Simulation summary

According to r2SCAN+rVV10, Ba3O8 in Cmmm, No. 65 has a maximum local magnetic moment of 0.54 Bohr magnetons, a volume magnetization μ_0M of 0.00 T and a ferromagnetic stabilization energy relative to the lowest competing magnetic order of -8 meV per magnetic atom. At the r2SCANh level, Mo7Ni5O26 in P2, No. 3 shows a maximum local magnetic moment of 1.69 Bohr magnetons, a volume magnetization μ_0M of 0.00 T and a ferromagnetic stabilization energy relative to the lowest competing magnetic order of -9 meV per magnetic atom. According to hybrid DFT (HSE06), AtMn15NaSe15 in C2, No. 5 has a maximum local magnetic moment of 4.40 Bohr magnetons, a volume magnetization μ_0M of 0.00 T and a ferromagnetic stabilization energy relative to the lowest competing magnetic order of -84 meV per magnetic atom. According to r2SCAN+U+rVV10, HfMnO3 in R-3, No. 148 has a maximum local magnetic moment of 4.21 Bohr magnetons, a volume magnetization μ_0M of 0.00 T and a ferromagnetic stabilization energy relative to the lowest competing magnetic order of -12 meV per magnetic atom. According to r2SCAN+rVV10, Na4W11Si18 in I4/mmm (remark: the magnetic order is undecided) has a maximum local magnetic moment of 0.29 Bohr magnetons, a volume magnetization μ_0M of 0.03 T, a magnitude of the spin polarization at the Fermi level of 9 % and a ferromagnetic stabilization energy relative to the lowest competing magnetic order of 0.0 meV per magnetic atom. At the DFT (r2SCAN) level, Cu2Ge3La6Ni in P2_1/m, No. 11 (remark: the magnetic order is undecided) shows a maximum local magnetic moment of 0.13 Bohr magnetons, a volume magnetization μ_0M of 0.07 T and a magnitude of the spin polarization at the Fermi level of 0.00 %. At the DFT (r2SCAN) level, Co2Cs3N4Nb in P-1, No. 2 shows a maximum local magnetic moment of 1.51 Bohr magnetons, a volume magnetization μ_0M of 0.00 T and a ferromagnetic stabilization energy relative to the lowest competing magnetic order of -60.4 meV per magnetic atom. At the DFT (r2SCAN) level, CoPY2 in P6_3/mmc, No. 194 shows a maximum local magnetic moment of 0.61 Bohr magnetons, a volume magnetization μ_0M of 0.00 T, a magnitude of the spin polarization at the Fermi level of 0.00 % and a ferromagnetic stabilization energy relative to the lowest competing magnetic order of -24.6 meV per magnetic atom. According to hybrid DFT (HSE06), Bi12NiGa11O48 in Cmmm (remark: the magnetic order is undecided) has a maximum local magnetic moment of 2.16 Bohr magnetons and a volume magnetization μ_0M of 0.04 T. At the DFT (r2SCAN) level, P2SSeSi2Ta in Pnma, No. 62 shows a maximum local magnetic moment of 0.36 Bohr magnetons, a volume magnetization μ_0M of 0.00 T and a ferromagnetic stabilization energy relative to the lowest competing magnetic order of -16 meV per magnetic atom. According to hybrid DFT (HSE06), Ni3InBi in Pnma has a maximum local magnetic moment of 0.12 Bohr magnetons and a volume magnetization μ_0M of 0.03 T. According to r2SCAN+U, CuFe5O9 in P-1, No. 2 has a maximum local magnetic moment of 3.89 Bohr magnetons, a volume magnetization μ_0M of 0.23 T and a ferromagnetic stabilization energy relative to the lowest competing magnetic order of -252 meV per magnetic atom. At the r2SCAN+U level, K3ZnW2O9 in P21/c shows a maximum local magnetic moment of 0.78 Bohr magnetons, a volume magnetization μ_0M of 0.00 T and a ferromagnetic stabilization energy relative to the lowest competing magnetic order of -5 meV per magnetic atom. At the DFT (r2SCAN) level, K3Fe6Co18GeP14 in Cmm2 shows a maximum local magnetic moment of 2.28 Bohr magnetons, a volume magnetization μ_0M of 0.00 T, a magnitude of the spin polarization at the Fermi level of 0.00 % and a ferromagnetic stabilization energy relative to the lowest competing magnetic order of -22 meV per magnetic atom. According to DFT (r2SCAN), antiperovskite CMgNi3 (remark: the magnetic order is undecided) has a maximum local magnetic moment of 0.16 Bohr magnetons, a volume magnetization μ_0M of 0.12 T, a magnitude of the spin polarization at the Fermi level of 65 % and a ferromagnetic stabilization energy relative to the lowest competing magnetic order of 1 meV per magnetic atom. At the DFT (r2SCAN) level, O40Ru12Sr7 in C2/m, No. 12 shows a maximum local magnetic moment of 1.41 Bohr magnetons, a volume magnetization μ_0M of 0.00 T and a ferromagnetic stabilization energy relative to the lowest competing magnetic order of -200 meV per magnetic atom. According to DFT (r2SCAN), rocksalt chromium nitride in Fm-3m, No. 225 has a maximum local magnetic moment of 2.33 Bohr magnetons, a volume magnetization μ_0M of 0.00 T and a ferromagnetic stabilization energy relative to the lowest competing magnetic order of -249 meV per magnetic atom. Measurements on it find an ordered moment of 2.4 μB (for Cr, in the orthorhombic phase below the Néel point, by neutron diffraction). According to DFT (r2SCAN), La2Lu3MoSb2Y in Amm2, No. 38 (remark: the magnetic order is undecided) has a maximum local magnetic moment of 0.19 Bohr magnetons, a volume magnetization μ_0M of 0.00 T, a magnitude of the spin polarization at the Fermi level of 0.00 % and a ferromagnetic stabilization energy relative to the lowest competing magnetic order of -2 meV per magnetic atom. According to DFT (r2SCAN), BiFeO12Sb2Sr2 in P312, No. 149 has a maximum local magnetic moment of 2.33 Bohr magnetons, a volume magnetization μ_0M of 0.00 T and a ferromagnetic stabilization energy relative to the lowest competing magnetic order of -6 meV per magnetic atom. At the r2SCAN+U level, FeO8TaTi2 in Pmma, No. 51 shows a maximum local magnetic moment of 3.85 Bohr magnetons, a volume magnetization μ_0M of 0.00 T and a ferromagnetic stabilization energy relative to the lowest competing magnetic order of -152 meV per magnetic atom. At the DFT (r2SCAN) level, MnPd4 in I4/m shows a maximum local magnetic moment of 4.22 Bohr magnetons, a volume magnetization μ_0M of 0.00 T, a magnitude of the spin polarization at the Fermi level of 0.00 % and a ferromagnetic stabilization energy relative to the lowest competing magnetic order of -38 meV per magnetic atom. At the DFT (r2SCAN) level, InMnPdRh in P2_1/m, No. 11 shows a maximum local magnetic moment of 4.13 Bohr magnetons, a volume magnetization μ_0M of 0.00 T, a magnitude of the spin polarization at the Fermi level of 0.00 % and a ferromagnetic stabilization energy relative to the lowest competing magnetic order of -24 meV per magnetic atom. At the DFT (r2SCAN) level, Al3FeZr2 in R-3m, No. 166 shows a maximum local magnetic moment of 2.60 Bohr magnetons, a volume magnetization μ_0M of 0.19 T, a magnitude of the spin polarization at the Fermi level of 23 % and a ferromagnetic stabilization energy relative to the lowest competing magnetic order of 25 meV per magnetic atom. According to r2SCAN+U, O33VW11 in P1, No. 1 (remark: the magnetic order is undecided) has a maximum local magnetic moment of 0.67 Bohr magnetons, a volume magnetization μ_0M of 0.07 T, a magnitude of the spin polarization at the Fermi level of 52 % and a ferromagnetic stabilization energy relative to the lowest competing magnetic order of -4 meV per magnetic atom. At the DFT (r2SCAN) level, Cr6InTe8 in P-3m1, No. 164 shows a maximum local magnetic moment of 3.77 Bohr magnetons, a volume magnetization μ_0M of 0.69 T, a magnitude of the spin polarization at the Fermi level of 78 % and a ferromagnetic stabilization energy relative to the lowest competing magnetic order of 71 meV per magnetic atom. At the DFT (r2SCAN) level, Be4PaN4 in I41/amd (remark: the magnetic order is undecided) shows a maximum local magnetic moment of 0.81 Bohr magnetons, a volume magnetization μ_0M of 0.14 T and a ferromagnetic stabilization energy relative to the lowest competing magnetic order of 2 meV per magnetic atom. At the DFT (r2SCAN) level, CeCoGa in Pnma, No. 62 shows a maximum local magnetic moment of 1.11 Bohr magnetons, a volume magnetization μ_0M of 0.00 T and a magnitude of the spin polarization at the Fermi level of 0.00 %. According to DFT (r2SCAN), BiO14Pb3Ru4 in C2, No. 5 (remark: the magnetic order is undecided) has a maximum local magnetic moment of 0.93 Bohr magnetons, a volume magnetization μ_0M of 0.00 T and a magnitude of the spin polarization at the Fermi level of 0.00 %. According to DFT (r2SCAN), B2Fe2GaH in Cmmm, No. 65 has a maximum local magnetic moment of 1.62 Bohr magnetons, a volume magnetization μ_0M of 0.00 T, a magnitude of the spin polarization at the Fermi level of 0.00 % and a ferromagnetic stabilization energy relative to the lowest competing magnetic order of -52 meV per magnetic atom. At the r2SCAN+rVV10 level, CsNi30Sn6Te12 in Cmmm, No. 65 (remark: the magnetic order is undecided) shows a maximum local magnetic moment of 0.17 Bohr magnetons, a volume magnetization μ_0M of 0.04 T, a magnitude of the spin polarization at the Fermi level of 13 % and a ferromagnetic stabilization energy relative to the lowest competing magnetic order of 2 meV per magnetic atom. According to hybrid DFT (HSE06), Al5CuO9 in P-3, No. 147 (remark: the magnetic order is undecided) has a maximum local magnetic moment of 1.12 Bohr magnetons, a volume magnetization μ_0M of 0.18 T and a ferromagnetic stabilization energy relative to the lowest competing magnetic order of 0.0 meV per magnetic atom. According to DFT (r2SCAN), As2BaCo8Ge3Mn3 in P4/mmm, No. 123 (remark: the magnetic order is undecided) has a maximum local magnetic moment of 3.19 Bohr magnetons, a volume magnetization μ_0M of 0.00 T, a magnitude of the spin polarization at the Fermi level of 0.00 % and a ferromagnetic stabilization energy relative to the lowest competing magnetic order of -4 meV per magnetic atom.